At the GGA-PBEsol level, $\mathrm{W_{Ti}}$ in Ga4 Nb2 Ti1 (I4/mmm) (1 in 4) shows an energy of substitution of 2.5 eV.
According to r²SCAN, the As4 Be1 Ge2 Zn1(100) surface (I$\bar{4}$2m) (8.3 Å film) has a vacuum work function of 4.7 eV.
At the SevenNet-0 (machine-learned potential) level, Al2 Cu1 Sc3 (P4/mmm) shows a ΔE$_{f}$ of -0.4 eV atom⁻¹.
According to r²SCAN, $\mathrm{Mg_{Co}}^{0}$ in C1 Co2 Mg1 Ru1 (P4/mmm) (30-atom cell, from the pure elements) (remark: doubtful: it includes the strain energy of another functional's geometry) has a formation enthalpy of 0.5 eV.
According to HSE, Co3 Ge3 Ni1 Si1 Ti2 (P1) has a calculated band gap of 0.0 eV.
At the HSE level, a (110) film of La3RhAu (about 12 Å thick (on the ordered crystal's own axes), with Y for the outermost La) shows a vacuum work function of 3.0 eV.
According to r²SCAN+rVV10, the (001) surface of NiHfAs2 (Pnma) (6.5 Å film) has a surface energy σ of 1.5 J m⁻².
According to r²SCAN, tetragonal silicon disulfide has a unit-cell edge length a of 5.556 Å and a unit-cell edge length c of 8.693 Å. Experiment gives SiS2 (I-42d) a = 5.42, c = 8.718 Å (X-ray diffraction).
At the v2-sregTM level, the Co1 Si1 Zr1(100) surface (P4/nmm) (13.0 Å film) shows a mean density of states in a window of roughly ±0.2 eV centred on E$_{F}$ of 0.697 states/eV per atom.
According to SCAN+rVV10, a free-standing 2D crystal of Mn1 Se1 Te1 (P3m1) (3 layers) (remark: doubtful) has a vacuum work function of 4.9 eV.
At the optB88-vdW level, ScPt2Sn (P63/mmc) shows a mean density of states in a window of roughly ±0.4 eV centred on E$_{F}$ of 0.436 states/eV per atom.
At the HSE12s level, the Sb1 Si1 V1(100) surface (P4/nmm) (3.5 Å film) shows an IP of 4.4 eV.
According to HSE06+D3(BJ), $\mathrm{P_{Se}}$ (site 7 of 8) in Hf1 Se8 Sn2 Zr1 (P3m1) (1 in 32) (remark: doubtful: it includes the strain energy of another functional's geometry) has an energy of substitution of 2.4 eV.
At the GW (G0W0@r²SCAN) level, the Ba1 Ge1 Li2 O4(100) surface (I$\bar{4}$2m) (8.1 Å film) shows a calculated band gap of 5.5 eV.
At the PET-MAD-S 1.6 (machine-learned potential) level, Ba substituting for La (14-fold site) in La3Ir2 (R-3) (1 in 18) shows an energy of substitution of 1.0 eV.
According to r²SCAN, $\mathrm{Cd_{Ir}}$ (next to 3 Ir and 7 Si) in Ir4 Si5 (P2$_{1}$/m) (1 in 16) has a unit-cell edge length a of 5.901 Å, a lattice constant b of 3.684 Å, a unit-cell edge length c of 12.36 Å, an average of the 10 shortest interatomic distances from the doping site of 2.729 Å and a relative change in mean atomic volume of 1.513 %.
At the HSE level, Co substituting for Ni in NiGa5 (I4/mcm) (1 in 4) (remark: doubtful) shows an energy of substitution of 0.7 eV.
According to r²SCAN, a neutral Ca-on-Ba antisite (next to 2 Ba, 8 Ca and 4 Sr) in Ba5Sr2Ca5 (C2/m) (36-atom cell) has a mean density of states in a window of roughly ±0.4 eV centred on E$_{F}$ of 1.398 states/eV per atom.
According to MACE-MPA-0 (machine-learned potential), Cu1 V5 (Cmmm) has a bulk elastic modulus of 157 GPa.
At the GGA-PBEsol level, $\mathrm{Hg_{Zn}}$ (site 2 of 3) in Cd2 Mg3 Se8 Zn3 (Pm) (1 in 6) shows an energy of substitution of 0.8 eV.
At the HSE level, $\mathrm{W_{Nb}}$ (16-fold site) in Be3 Nb1 (R$\bar{3}$m) (1 in 12) (remark: doubtful: the average over energy may be far from the value at the Fermi level itself, and can even change the other way) shows a mean density of states in a window of roughly ±0.4 eV centred on E$_{F}$ of 0.214 states/eV per atom.
According to HSE, Ag2Al6AsP3Te4 (Fmm2) has a calculated density of 4.288 g/cm^3, an average nearest-neighbor distance of 2.508 Å, a unit-cell edge length a of 8.140 Å, a lattice constant b of 8.143 Å, a unit-cell edge length c of 24.67 Å and an average distance from As to its 4 nearest neighbors of 2.479 Å.
At the r²SCAN level, $\mathrm{Sn_{Ga}}$ (site 2 of 3) in Ga4 Ni3 Ru1 Y2 (P$\bar{4}$m2) (1 in 16) shows a unit-cell edge length a of 4.147 Å, a unit-cell edge length c of 9.643 Å, an average of the 4 shortest interatomic distances from the doping site of 2.491 Å and a relative change in mean atomic volume of 1.153 %.
According to r²SCAN+rVV10, Ni substituting for Si in Ag2ZnSiO4 (Pc) (1 in 4) has an energy of substitution of 7.9 eV.
According to r²SCAN, $\mathrm{Se_{Sb}}$ in As3 In4 Sb1 (P1) (1 in 4) has a unit-cell edge length a of 6.214 Å, a lattice constant b of 7.610 Å, a unit-cell edge length c of 11.67 Å, an average of the 4 shortest interatomic distances from the doping site of 2.776 Å and a relative change in mean atomic volume of -0.279 %.
At the r²SCAN+rVV10 level, Sn substituting for Ge in Sr2Cu3Ga4Ge (P-4m2) (1 in 4) shows a mean density of states in a window of roughly ±0.4 eV centred on E$_{F}$ of 0.368 states/eV per atom.
According to HSE, the (001) surface of InP (P42/mnm) (10.4 Å film) has an average nearest-neighbor distance of 2.511 Å, a slab thickness between the outermost nuclei of 8.731 Å and a minimum distance between any two atoms of 2.478 Å.
At the HSE06+D3 level, a sheet of TiSnSe4 (P2/c) (2 layers) shows a calculated band gap of 0.9 eV.
At the rev-vdW-DF2 level, the MAX-phase V$_{2}$GaC(10$\bar{1}$0) surface (10.0 Å film) shows a mean density of states in a window of roughly ±0.2 eV centred on E$_{F}$ of 0.818 states/eV per atom.
At the DFT-LDA level, $\mathrm{V_{Zr}}^{0}$ in Co7 Ge6 Zr4 (Im$\bar{3}$m) (34-atom cell, from the pure elements) shows a formation enthalpy of 3.7 eV.
At the optPBE-vdW level, a neutral P-on-Pt antisite in Y8Pt3PSe4 (R-3m) (32-atom cell) shows a mean density of states in a window of roughly ±0.4 eV centred on E$_{F}$ of 0.602 states/eV per atom.
According to r²SCAN, Al2 La3 Sn2 (Immm) has a mean density of states in a window of roughly ±0.2 eV centred on E$_{F}$ of 0.875 states/eV per atom.